First-principles data

| Crystal | Space group | Case | Theory | Remark | Computed direct gap E<sub>g</sub>,dir [eV] | observed |
|---|---|---|---|---|---|---|
| Sn2Ge2SeTe3 | Cm | +0.8% uniaxial strain along [001] | HSE06@PBE | - | 0.687 | - |
| MoS<sub>2</sub>Se<sub>2</sub>W | No. 6 | -4.5% biaxial strain in the (001) plane, other dimensions held | revPBE | - | 1.169 | MoS2Se2W (alloy, P63/mmc): optical gap = 1.74 eV (nanostructure, UV-Vis absorbance) |
| In2GaAlP4 | P-4m2 | +1% biaxial strain in the (001) plane | HSE06@PBE | - | 2.005 | - |
| ordered Sn<sub>0.25</sub>Si<sub>0.75</sub> | No. 115 | - | r²SCAN | - | 0.678 | - |
| KLaO<sub>6</sub>Zr<sub>2</sub> | No. 225 | - | HSEsol | - | 4.286 | - |
| BN | No. 42 | -1.2% biaxial strain in the (010) plane | rev-vdW-DF2 | - | 4.587 | BN (hexagonal (layered), P63/mmc): smallest direct gap = 6.42 eV (film, 300 K, photocurrent excitation spectroscopy) |
| Al4Te2SeS | - | nanosheet | HSE | doubtful: differences from other cells or methods may come from unequal k-meshes, smearings or other settings | 2.447 | - |
| ordered Sn<sub>0.25</sub>Si<sub>0.75</sub>O<sub>2</sub> | No. 160 | at 5 GPa | HSE06@PBE | - | 5.297 | - |
| HfSe<sub>4</sub>Sn | No. 164 | - | PBE+D3(BJ) | - | 0.959 | - |
| GaAlSb2 | P-4m2 | - | HSE06@PBE | - | 1.172 | - |
| AlB<sub>4</sub>N<sub>5</sub> | No. 160 | +2% biaxial strain in the (10-10) plane | GFN1-xTB (tight binding) | - | 0.626 | - |
| Hf2ZrS6 | - | sheet, +1.5% biaxial strain in its plane | GLLB-SC | - | 2.641 | - |
| Br<sub>4</sub>Cl<sub>4</sub>HfZr | No. 3 | +3% uniaxial strain along [100], other dimensions held | PBE+D3(BJ) | - | 2.933 | - |
| CaB2SnO6 | R-3 | at 16 GPa | PBE+D2 | - | 4.879 | - |
| Be3ZnO4 | I-42m | - | PBE0@PBE | - | 7.067 | - |
| AgLi<sub>2</sub>Sb | No. 63 | +2.4% biaxial strain in the (001) plane | r²SCAN | - | 0.641 | - |
| wurtzite AlAs | No. 186 | +3.6% biaxial strain in the (10-10) plane | r²SCAN | - | 1.838 | unstrained AlAs (zinc blende, F-43m): smallest direct gap = 2.9 eV (photoresponse of surface barrier contact) |
| wurtzite InP | - | - | GGA-PBE | - | 0.502 | InP (P63mc): band gap = 1.42 eV (nanostructure, 300 K, photoluminescence) |
| GeBi3SbS7 | P3m1 | - | HSE03 | doubtful: the step to a band edge, which was taken from another method's bands, may not hold here | 0.893 | - |
| Ga8P7As | R3 | +1% biaxial strain in the (0001) plane | HSE06@PBE | doubtful: the step to a band edge, which was taken from another method's bands, may not hold here | 0.335 | - |
| Pb4S3Se | R-3m | -2.4% uniaxial strain along [0001] | PBE0 | - | 1.418 | - |
| AlBiO<sub>3</sub> | No. 160 | at 2.5 GPa | HSE06@PBE | - | 3.945 | - |
| ZnSnO3 | C2/m | +3.6% uniaxial strain along [010] | PBE0@PBE | - | 3.164 | unstrained ZnSnO3 (R-3): optical gap = 3.7 eV (at an unstated temperature, by optical absorption) |
| ordered Ga<sub>1.5</sub>In<sub>0.5</sub>O<sub>3</sub> | No. 8 | at 4 GPa | LDA | - | 1.642 | Ga1.5In0.5O3 (alloy, monoclinic beta-Ga2O3 type (dominant), C2/m): band gap = 4.55 eV (film) |
| C<sub>6</sub>Si<sub>5</sub>Sn | No. 156 | - | GGA-PBE | - | 2.391 | - |
| AlSb | F-43m | +1.6% biaxial strain in the (001) plane, other dimensions held | PBE0@PBE | - | 2.540 | unstrained AlSb (F-43m): smallest direct gap = 2.3 eV (300 K) |
| Ba<sub>2</sub>O<sub>6</sub>SnTi | No. 123 | -1% uniaxial strain along [001] | HSE | - | 4.369 | - |
| AuLiTe | No. 70 | -3% uniaxial strain along [010] | LDA | - | 1.786 | - |
| O<sub>5</sub>Ta<sub>2</sub> | No. 139 | - | RPBE | - | 1.688 | O5Ta2 (Amm2): band gap = 4.0 eV (powder, diffuse reflectance) |
| cubic AlLaO<sub>3</sub> | No. 221 | - | PBE+D3(BJ) | - | 3.499 | AlLaO3 (perovskite, R-3c): band gap = 5.6 eV |
| Br<sub>3</sub>Cl<sub>3</sub>Cs<sub>2</sub>Ge<sub>2</sub> | No. 115 | - | HSE06@PBE | - | 1.627 | - |
| PdRb<sub>2</sub>Te<sub>2</sub> | No. 71 | +1.5% biaxial strain in the (001) plane | AM05 | - | 1.262 | - |